cubic perovskite MoBaO3, uniaxial [111] strain of -3%
functional: HSE12s+SOC
theoretical Eg: 0.00 eV

CdZnIn4O8 [R3m], +1.6% biaxial strain in the (0001) plane, other dimensions held
functional: r2SCAN-L
theoretical Eg: 0.61 eV

Pt5Mo [Cmmm, #65], lattice parameters set to FePt5 values
functional: SOGGA11
theoretical Eg: 0.00 eV

TaMgN2 [P4/mmm, #123]
functional: PBEsol
theoretical Eg: 0.00 eV

ordered Ga2GeTe0.5Se0.5 [I-4, #82]
functional: HSE06
theoretical Eg: 0.90 eV

Pb3HgS2Se2 [Pmm2, #25]
functional: r2SCAN
theoretical Eg: 0.00 eV

SnTiTe4 [P3m1, #156]
functional: HSE12+SOC
theoretical Eg: 0.00 eV

Ga2AgLiS4 [I-42m, #121], ε_biax = +2.4% in the (001) plane, all other strains zero
functional: GW (G0W0 from r2SCAN)
theoretical Eg: 2.70 eV

AgLiO [F-43m, #216]
functional: SOGGA
theoretical Eg: 0.00 eV

Ag8CuCo [Cmmm, #65]
functional: HSEsol
remark: not the ground state
theoretical Eg: 0.00 eV

CaRbSbCl6 [P312, #149]
functional: HISS+SOC
theoretical Eg: 4.48 eV

SnNbTi2 [Cmcm, #63]
functional: LDA
theoretical Eg: 0.00 eV

CdPbSTe [R3m, #160]
functional: BEEF-vdW
theoretical Eg: 0.54 eV

potassium fluoroselenite [P21/m, #11]
functional: MN15
theoretical Eg: 7.18 eV

TiAl [Cmcm]
functional: HSE06
theoretical Eg: 0.00 eV
experimental value: TiAl (P4/mmm): band gap 0 eV (metallic, no gap)

rock-salt AgBr [Fm-3m]
functional: HSE06
theoretical Eg: 1.85 eV
experimental value: band gap 2.5 eV (powder, UV-vis diffuse reflectance)

wurtzite-stannite ZnAg2SiS4, (001)-plane biaxial strain: -1%
functional: HSE06
theoretical Eg: 2.60 eV
experimental value: unstrained ZnAg2SiS4 (monoclinic, Pc): band gap 3.28 eV (direct)

CdInPS [R3m]
functional: evGW0@r2SCAN
theoretical Eg: 1.65 eV

ordered MgGa1.5Al0.5O4 [R3m, #160], (0001)-plane biaxial strain: -1.5%
functional: DD-r2SCANH
theoretical Eg: 6.78 eV

Mg4BiSbN6 [Cm]
functional: r2SCAN+D3(BJ)
theoretical Eg: 1.34 eV

Cs2Sr2AsBi [P4mm, #99]
functional: DD-PBE0
theoretical Eg: 1.68 eV

BiMgCaSrSb [Cmc21, #36]
functional: sX-LDA
theoretical Eg: 0.51 eV

AlGa2CuLa [Imm2, #44], lattice parameters set to LaPtGa2Al values
functional: r2SCAN
theoretical Eg: 0.00 eV

KBiSSe [R3m]
functional: r2SCAN
theoretical Eg: 1.64 eV

TiWS2Se2 [P3m1, #156]
functional: mBEEF
theoretical Eg: 0.00 eV

MgGeZn3O5 [Imm2]
functional: HSE06
theoretical Eg: 0.80 eV

AlBiSb2S6 [R3m, #160]
functional: DD-r2SCANH
theoretical Eg: 1.30 eV

BaSrGe4As4 [P2/m], on the lattice of BaSrGe4P4
functional: rVV10
theoretical Eg: 0.00 eV

IGZO [R3m, #160], pressurized to 16 GPa
functional: SCAN
theoretical Eg: 1.93 eV
experimental value: InGaZnO4 (phase not stated) at ambient pressure: band gap 3.4 eV

ordered Ta0.5Nb1.5Au [Amm2, #38], lattice parameters set to TaMo3Au2 values
functional: HSE06
theoretical Eg: 0.00 eV

NiMoTi4 [P4/mmm, #123]
functional: r2SCAN+rVV10
theoretical Eg: 0.00 eV

c-zirconium(IV) nitride [I-43d, #220], (001)-plane biaxial strain: +2%
functional: WC
theoretical Eg: 0.54 eV
experimental value: unstrained Zr3N4 (cubic Th3P4 type, I-43d): band gap 1.6 eV (direct; spectroscopy combined with theory, soft X-ray spectroscopy)